## HfTaNb$_{2}$N$_{4}$ (P4mm, No. 99)
PET-OMat-S (machine-learned potential) results
stiffness matrix element C44: 54.28 GPa
Poisson's ratio (Voigt–Reuss–Hill average): 0.334
polycrystalline longitudinal elastic wave velocity v$_{l}$: 6.203 km/s
polycrystalline transverse sound velocity: 3.100 km/s
Θ$_{D}$ (elastic): 463.6 K

## Mo
PBE results
stiffness matrix element C44: 102.5 GPa
Poisson's ratio (Voigt–Reuss–Hill average): 0.299
polycrystalline longitudinal elastic wave velocity v$_{l}$: 6.450 km/s
polycrystalline transverse sound velocity: 3.454 km/s
Θ$_{D}$ (elastic): 457.9 K
observed: C44 = 110 GPa (single crystal, 293 K, ultrasonic), Poisson's ratio = 0.307, longitudinal speed of sound = 6370 m/s (bcc, 298 K), transverse speed of sound = 3350 m/s, or 3.35 km/s (298 K), Debye temperature = 450 K (compiled low-temperature limit)

## zinc-blende ZnS
PBEsol results
stiffness matrix element C44: 48.40 GPa
Poisson's ratio (Voigt–Reuss–Hill average): 0.311
polycrystalline longitudinal elastic wave velocity v$_{l}$: 5.463 km/s
polycrystalline transverse sound velocity: 2.860 km/s
Θ$_{D}$ (elastic): 356.0 K
observed: C44 = 46.2 GPa (cubic ZnS structure), Poisson's ratio = 0.32 (polycrystal, 293 K, multispectral grade), longitudinal speed of sound = 5.31 km/s (sphalerite), transverse speed of sound = 2.78 km/s (from the shear modulus and density), Debye temperature = 341 K (sphalerite, 0 K)

## HfRh3 (Pm-3m)
PBEsol results
stiffness matrix element C44: 170.8 GPa
Poisson's ratio (Voigt–Reuss–Hill average): 0.283
polycrystalline longitudinal elastic wave velocity v$_{l}$: 5.509 km/s
polycrystalline transverse sound velocity: 3.031 km/s
Θ$_{D}$ (elastic): 410.6 K
observed: Debye temperature = 400 K (Cu3Au type, calorimetric, annealed 3 h at 1700 °C, low-temperature specific heat)